DFT results

compound, symmetry, system, theory, remark, result, measured
monoclinic Ag3C3N3S2Te, Cm, -, LAK, doubtful: it includes the strain energy of another functional's geometry, formation energy 0.16 eV per atom, -
tetragonal GaLi2LuS4, I-4, -, PET-OMat-S (machine-learned potential), -, formation energy -1.34 eV per atom, -
NiAlPSe, R3m, -, DFT-HSE06, doubtful: it relaxed to a cell whose proportions differ from the given one's by over 8%, calculated band gap 0.00 eV, -
tetragonal Cs2F5Zn, P4/mmm, -, DFT-r2SCAN, -, lattice constant a 6.427 Å; lattice constant c 4.134 Å; density 4.144 g/cm³; mean distance to the nearest neighbour 2.216 Å; shortest distance from Cs to its first shell of neighbours 3.095 Å; longest distance from Cs to its first shell of neighbours 3.213 Å, -
r-boron nitride, -, external pressure of 4.5 GPa, GFN1-xTB (tight binding), -, volume 7.9 Å³ per atom, BN (F-43m) at ambient pressure: volume 5.91 Å³/atom (diffraction)
tetragonal strontium diazenide, I4/mmm, -, DFT-r2SCAN, -, "density of states within about 0.2 eV of the Fermi level 0.496 states/eV per atom; mean Fermi velocity 5.251 10⁵ m/s; Drude plasma energy (mean over directions) 5.097 eV; Drude plasma energy (in the basal plane) 4.247 eV; Drude plasma energy (along c) 6.469 eV; resistivity times mean free path, ρλ (mean over directions) 11.09 10⁻¹⁶ Ω m²", -
rhombohedral Ga4InP5, R3m, -, DFT-PBEsol, -, volume 21.1 Å³ per atom, -
trigonal FeV2, P-3m1, external pressure of 7.5 GPa, DFT-HSE06, without LO-TO splitting, highest zone-center phonon 341 cm⁻¹, -
rhombohedral Ca4HIN2, R-3m, -, DFT (LDA), -, formation energy -1.27 eV per atom, -
Ta4WMoPt2, Amm2, -, DFT-r2SCAN, -, density of states within about 0.2 eV of the Fermi level 0.661 states/eV per atom, -
rhombohedral molybdenum tribromide, R-3c, -, r2SCAN+rVV10, not the ground state, largest spin moment on one atom 2.424 μB, -
cubic Cs2LiSb, F-43m, -, DFT-PBEsol, -, formation energy -0.34 eV per atom, -
trigonal Co3Ni2Ru, P3m1, -, PBEsol+DMFT, -, largest lasting moment of a d shell in the paramagnet 0.871 μB; largest instantaneous moment of a d shell 1.650 μB; mass enhancement of the quasiparticles 2.089, -
orthorhombic Hg2S6SeZn5, Imm2, -, DFT-PBEsol, -, formation energy -0.62 eV per atom, -
cubic Br3ClNa4, Pm-3m, -, PET-MAD-S 1.6 (machine-learned potential), -, volume 25.3 Å³ per atom, -
tetragonal InLiSe4Zn2, I-42m, -, optB88-vdW, doubtful: it includes the strain energy of another functional's geometry, formation energy -0.80 eV per atom, -
rhombohedral Au2Pt3, R-3m, -, DFT-PBEsol, -, density of states within about 0.2 eV of the Fermi level 0.992 states/eV per atom; shear modulus (Hill average) 51.19 GPa; Young's modulus (Hill average) 143.3 GPa; elastic constant C11 346.3 GPa; elastic constant C12 199.2 GPa; elastic constant C13 186.0 GPa, -
monoclinic Co2IrRuSc2, C2/m, -, DFT-PBEsol, -, energy of mixing from Sc2Ru3Ir and Sc2Co3Ir in the R-3m structure -3.006 meV/atom; Poisson's ratio (Hill average) 0.339; longitudinal speed of sound in a polycrystal 5.503 km/s; transverse speed of sound in a polycrystal 2.717 km/s; elastic Debye temperature 372.7 K, -
hexagonal PSi2Ti6, P-62m, -, DFT-r2SCAN, -, resistivity from phonons at 300 K (in the basal plane) 60.67 μΩ cm; resistivity from phonons at 300 K (along c) 14.27 μΩ cm; electron-phonon coupling constant λ 0.148; electrons' mean free path at 300 K 10.36 nm, -
zinc blende aluminum nitride, -, -, SevenNet-l3i5 (machine-learned potential), -, volume 10.7 Å³ per atom, AlN (P63mc): volume 10.43 Å³/atom (diffraction)
tetragonal Al4As5Ga, I-4m2, -, DFT-PBEsol, -, volume 22.8 Å³ per atom, -
cubic CuLi3, Fm-3m, -, rMS-RPBEl, -, calculated band gap 0.00 eV, -
rhombohedral Al4InP3Sb2, R3m, -, AK13, -, calculated band gap 1.53 eV, -
orthorhombic OSY, Cmce, -, SevenNet-l3i5 (machine-learned potential), -, shear modulus (Hill average) 39.76 GPa; Young's modulus (Hill average) 104.7 GPa; Poisson's ratio (Hill average) 0.316; longitudinal speed of sound in a polycrystal 5.734 km/s; transverse speed of sound in a polycrystal 2.973 km/s; elastic Debye temperature 386.4 K, -